Simulation summary

rev-vdW-DF2 predicts that spinel silicon nitride has a longitudinal speed of sound of 12.6 km/s, a transverse speed of sound of 7.98 km/s and a Debye temperature of 1273 K. Experimentally, it has a longitudinal speed of sound of 12.55 km/s (cubic spinel (gamma), ceramic, Brillouin scattering) and a transverse speed of sound of 7.84 km/s (cubic spinel (gamma), ceramic, Brillouin scattering). Experimentally, Si3N4 (phase not stated) has a Debye temperature of 1248 K.
r²SCAN predicts that Mo (Im-3m) has a longitudinal speed of sound of 6.58 km/s, a transverse speed of sound of 3.51 km/s and a Debye temperature of 465 K. As measured, it has a longitudinal speed of sound of 6.37 km/s (bcc, at 2.25 MHz), a transverse speed of sound of 3350 m/s, or 3.35 km/s (298 K) and a Debye temperature of 460 K (calorimetric, natural isotopic composition).
vdW-DF-cx predicts that fluorite cadmium fluoride has a longitudinal speed of sound of 4.78 km/s, a transverse speed of sound of 2.19 km/s and a Debye temperature of 305 K. In the lab, CdF2 (Fm-3m) shows a longitudinal speed of sound of 4.829 km/s (fluorite, 295 K, Hill average of single-crystal constants, ultrasonic pulse), a transverse speed of sound of 2.26 km/s (fluorite, 295 K, Hill average of single-crystal constants, ultrasonic pulse) and a Debye temperature of 328 K.
DFT-LDA gives PdIn (Pm-3m) a longitudinal speed of sound of 4.25 km/s, a transverse speed of sound of 1.80 km/s and a Debye temperature of 231 K.
GGA-PBEsol predicts that rock-salt rubidium iodide has a longitudinal speed of sound of 2.23 km/s, a transverse speed of sound of 1.21 km/s and a Debye temperature of 103 K. Experiment gives RbI (Fm-3m) a longitudinal speed of sound of 2.24 km/s (298 K), a transverse speed of sound of 1.179 km/s (NaCl structure, polycrystal, derived from elastic constants and density, VRH average) and a Debye temperature of 115 K (measured at about half the Debye temperature).
GGA-PBE predicts that monoclinic sodium vanadium oxide (NaV2O4) (C2/c) has a longitudinal speed of sound of 5.86 km/s, a transverse speed of sound of 3.20 km/s and a Debye temperature of 413 K.
r²SCAN predicts that rutile chromium dioxide (P42/mnm) has a longitudinal speed of sound of 9.20 km/s, a transverse speed of sound of 5.01 km/s and a Debye temperature of 773 K.
optB88-vdW predicts that tetragonal copper iron sulfide (I-42d) has a longitudinal speed of sound of 5.00 km/s, a transverse speed of sound of 2.29 km/s and a Debye temperature of 292 K. In experiments on CuFeS2 (I-42d), the longitudinal speed of sound is 4.72 km/s (tetragonal chalcopyrite, ceramic, 300 K, ultrasonic 5 MHz transducer), the transverse speed of sound is 2.536 km/s (tetragonal chalcopyrite, ceramic, 300 K, ultrasonic 5 MHz transducer) and the Debye temperature is 294 K (chalcopyrite).
vdW-DF-cx gives rock-salt rubidium fluoride a longitudinal speed of sound of 3.44 km/s, a transverse speed of sound of 1.93 km/s and a Debye temperature of 222 K. Experiment gives it a longitudinal speed of sound of 3.42 km/s (rock salt, polycrystal), a transverse speed of sound of 1.828 km/s (rock salt, 295 K, Hill average of single-crystal constants, ultrasonic pulse) and a Debye temperature of 216 K (NaCl structure, 298 K, from Debye-Waller factors, X-ray/neutron diffraction or Mossbauer).
GGA-PBE gives MAX-phase chromium aluminum carbide a longitudinal speed of sound of 8.13 km/s, a transverse speed of sound of 4.97 km/s and a Debye temperature of 732 K. In the lab, it shows a longitudinal speed of sound of 8000 m/s (approximate, from two later studies), a transverse speed of sound of 4770 m/s (211 MAX phase) and a Debye temperature of 644 K (211 MAX phase, from elastic constants).
vdW-DF2 gives A15 V3Ir (Pm-3n) a longitudinal speed of sound of 5.88 km/s, a transverse speed of sound of 3.21 km/s and a Debye temperature of 435 K. As measured, V3Ir (Pm-3n) has a Debye temperature of 460 K (calorimetric, specific heat).
optB88-vdW predicts that corundum-type V2O3 (R-3c) has a longitudinal speed of sound of 8.23 km/s, a transverse speed of sound of 4.39 km/s and a Debye temperature of 676 K. As measured, it has a longitudinal speed of sound of 7.517 km/s (α-Al2O3 type (trigonal), single crystal, 273 K, Hill average, ultrasonic pulse), a transverse speed of sound of 4.058 km/s (α-Al2O3 type (trigonal), single crystal, 273 K, Hill average, ultrasonic pulse) and a Debye temperature of 625.2 K (α-Al2O3 type (trigonal), single crystal, 298 K, from elastic constants, from Hill average moduli, ultrasonic pulse).
r²SCAN gives rock-salt HfN (Fm-3m) a longitudinal speed of sound of 6.11 km/s, a transverse speed of sound of 3.48 km/s and a Debye temperature of 504 K. In the lab, it shows a Debye temperature of 421 K (B1, calorimetric, computed per mole of metal atoms, not per mole of all atoms, low-temperature specific heat).
PBE+D3 gives orthorhombic antimony selenide a longitudinal speed of sound of 2.97 km/s, a transverse speed of sound of 1.64 km/s and a Debye temperature of 179 K. When it is measured, the Debye temperature is 240 K (orthorhombic).
DFT-LDA gives hexagonal rhenium diboride a longitudinal speed of sound of 7.64 km/s, a transverse speed of sound of 4.75 km/s and a Debye temperature of 749 K. Experimentally, it has a Debye temperature of 738 K (polycrystal, 300 K, from elastic constants, resonant ultrasound spectroscopy).
DFT-LDA predicts that hexagonal europium indium arsenide (EuIn2As2) (P63/mmc) has a longitudinal speed of sound of 3.75 km/s, a transverse speed of sound of 2.08 km/s and a Debye temperature of 233 K.